Computed values

Bi₂FO₄Tl [C2/m]; PBE0; computed electronic band gap 3.3 eV
Ba₂ClGaO₃ [P4/nmm]; r2SCAN+D3(BJ); total (electronic + ionic) dielectric constant 16
Ti2GeN [R-3m]; r²SCAN (remark: doubtful: the average over energy may be far from the value at the Fermi level itself, and can even change the other way); density of states within about 0.2 eV of the Fermi energy 0.613 states/eV per atom; average Fermi velocity 4.162 10⁵ m/s
BiInS₃ [P2₁/m]; r2SCAN+rVV10 (remark: doubtful: it includes the strain energy of another functional's geometry); formation energy -0.6 eV per atom
rhodium vanadate (RhVO₄) [I4₁md]; HSE; computed electronic band gap 1.4 eV
CuLaMgP₂ [P3m1]; GGA-PBEsol (remark: doubtful); total (electronic + ionic) dielectric constant 22
As₄HfRh₄Ti₃ [P-43m]; SOGGA11; birefringence (ne − no) 0.000
AlGaMnTi [I4/mmm]; optB88-vdW (remark: doubtful: it includes the strain energy of another functional's geometry); alloy formation enthalpy from the P4/mmm parent compounds TiMnAl₂ and TiMnGa₂ -1.831 meV per atom
RbNaOsO4 [I-4]; MACE-MPA-0 (machine-learned potential); c44 4.32 GPa; Hill-averaged Poisson ratio 0.359; polycrystalline longitudinal sound velocity 3.000 km/s; S-wave velocity of the polycrystalline material 1.406 km/s; Debye temperature from elastic constants 167.8 K
NbSi [Pm-3m]; PBEsol+DMFT; largest local d moment surviving at long times in the paramagnet 0.104 Bohr magnetons; highest instantaneous on-site magnetic moment of the d electrons 1.738 Bohr magnetons; quasi-particle mass in units of the bare band mass 1.094
As₃GaIn₄P₂ [R3m], P = 2 GPa; GGA-PBEsol (remark: without LO-TO splitting); highest Γ-point phonon frequency 331 cm⁻¹
N₆Nb₄TaTi [P-6m2]; GAM; formation energy -0.6 eV per atom
CsCl-type CsBr [Pm-3m]; PET-OMAD-S (machine-learned potential); Hill-averaged shear modulus GH 9.07 GPa; Hill-averaged Young's modulus 22.76 GPa; c11 30.14 GPa; c12 8.05 GPa; c44 7.95 GPa; Hill-averaged Poisson ratio 0.254 [observed: shear modulus 9 GPa (polycrystal, 260 K, Hill average computed from single-crystal elastic constants), Young's modulus 23 GPa (cubic, 293 K, polycrystalline average calculated from single-crystal elastic data), C11 30.63 GPa (CsCl type, single crystal, 298 K, adiabatic), C12 8.07 GPa (CsCl type, single crystal, 298 K), C44 7.5 GPa (CsCl type, single crystal, 298 K), Poisson's ratio 0.27 (isotropic value compiled from measured elastic data)]
Cu₂Ni₃ [R-3m], P = 8 GPa; HISS; computed electronic band gap 0.0 eV
NaIn3 [I4/mmm]; PET-OMAD-S (machine-learned potential) (remark: without LO-TO splitting); highest Γ-point phonon frequency 178 cm⁻¹
Ge₈PbSi₃ [P3m1], shear strain of +1.5% between the [1-100] and [11-20] directions; HISS; computed electronic band gap 0.2 eV
BiCs₂Li₄Sb [Pmm2]; PBEsol+D3(BJ)+SOC (remark: without LO-TO splitting); highest Γ-point phonon frequency 408 cm⁻¹
SrIr2O6 [P-31m], +3.6% shear strain between [11-20] and [1-100]; GGA-PBEsol; mean nearest-neighbor separation 2.007 Å; shortest Ir–X distance (X in the first shell) 1.942 Å; maximum distance from Ir to its first-shell neighbors 1.957 Å
LiRb2TeF [P4/mmm]; r²SCAN; average volume per atom 29 Å^3/atom
Nb6As5P [P-62m]; PBEsol+DMFT; largest local d moment surviving at long times in the paramagnet 0.000 Bohr magnetons; highest instantaneous on-site magnetic moment of the d electrons 1.727 Bohr magnetons; quasi-particle mass in units of the bare band mass 1.102
AlW₃ [Pm-3n]; DFT-LDA; formation energy -0.1 eV per atom
Al₅AsGaP₅ [Cm], +2% biaxial strain in (001), no Poisson relaxation; r²SCAN; wavenumber of the lowest-lying optical phonon at the Brillouin zone centre (negative if imaginary) 91.72 cm⁻¹; average ε∞ 7.921; orientationally averaged refractive index in the long-wavelength limit 2.814
LaTaO4 [I41/a], +2.4% biaxial strain in the (001) plane; r2SCANh+SOC; computed min. direct gap 6.167 eV; energy relative to the unstrained structure 12.43 meV per atom; direction-averaged in-plane stress σip (positive for tension) 5.630 GPa
Ag₂AlInPd₂Zr₂ [P-4m2]; HSE12s+SOC; density of states within about 0.2 eV of the Fermi energy 0.325 states/eV per atom